With optB86b-vdW, we obtain for In2AlPAs2 (space group Imm2) a hole mass (harmonic mean over directions) of 0.109 m_e.

With DFT-PBEsol, we obtain for a nanosheet of V3Se4S2 a net moment of 0.13 μB/atom.

Calculations on AlAuSbCl (space group #160) (at a pressure of 1.5 GPa) with DFT-PBE yield a volume of 24.2 Å³/atom.

With DFT-PBEsol, we obtain for Zn2Hg2Sb2BrCl (space group #156) a density of 6.138 g/cm³, a mean distance to the nearest neighbour of 2.600 Å, a lattice constant a of 4.430 Å, a lattice constant c of 14.18 Å and a mean distance from the Sb site to its 4 nearest neighbours of 2.609 Å.

With MACE-MPA-0 (machine-learned potential), we obtain for AgTaO3 (silver tantalum oxide) (space group #63) (remark: doubtful: it relaxed to a cell whose proportions differ from the given one's by over 8%) a volume of 18.4 Å³/atom. Experiment gives AgTaO3 (R3c) a volume of 12.10 Å³/atom (diffraction).

With DFT-PBE, we obtain for the W-Mo-Ni-Al compound WMoNi3Al7 (space group #149) a density of states within about 0.4 eV of the Fermi level of 0.595 states/eV per atom.

With PBE+D3(BJ), we obtain for 3R-MoS2 (space group R3m) a bulk modulus of 63 GPa. As measured, MoS2 (R3m) has a bulk modulus of 49 GPa (3-layer polytype, powder, 300 K, synchrotron X-ray diffraction).

With SevenNet-l3i5 (machine-learned potential), we obtain for TiCs2Br3I3 (space group #160) a shear modulus (Hill average) of 3.00 GPa, a Young's modulus (Hill average) of 7.92 GPa, an elastic constant C11 of 10.91 GPa, an elastic constant C12 of 5.14 GPa, an elastic constant C13 of 5.34 GPa and an elastic constant C33 of 13.85 GPa.

Calculations on MoVSe3S (space group #156) (at a pressure of 3 GPa) with PBE+D3(BJ) yield a volume of 17.9 Å³/atom.

Calculations on calcite-type VBO3 (space group R-3c) (spins alternating (0001) planes) with optB86b-vdW yield a net moment of 0.00 μB/atom. As measured, VBO3 (R-3c) has a saturation moment per atom of 0.362 μB (single crystal, static magnetisation).

With DFT-PBEsol, we obtain for the Mg-Bi compound MgBi (space group #187) a volume of 26.7 Å³/atom.

With HSE06@PBE, we obtain for orthorhombic ZnSiN2 (space group Pna21) a calculated smallest direct gap of 5.197 eV.

Calculations on YSc2In2N5 (space group Imm2) (-0.8% biaxial strain in the (001) plane) with DFT-PBE yield a volume of 12.8 Å³/atom.

Calculations on ordered Ta1.5Nb0.5O5 (space group #99) with DFT-PBE yield a lattice constant a of 5.286 Å, a lattice constant c of 9.632 Å, a density of 4.910 g/cm³ and a mean distance to the nearest neighbour of 1.919 Å.

Calculations on AlGaBN3 (space group #156) (at a pressure of 4 GPa) with GW (G0W0@PBEsol) yield a calculated smallest direct gap of 4.740 eV.

With HSE06@PBE, we obtain for Ca2LaNbO6 (calcium lanthanum niobium oxide) (space group #225) a calculated band gap of 4.57 eV.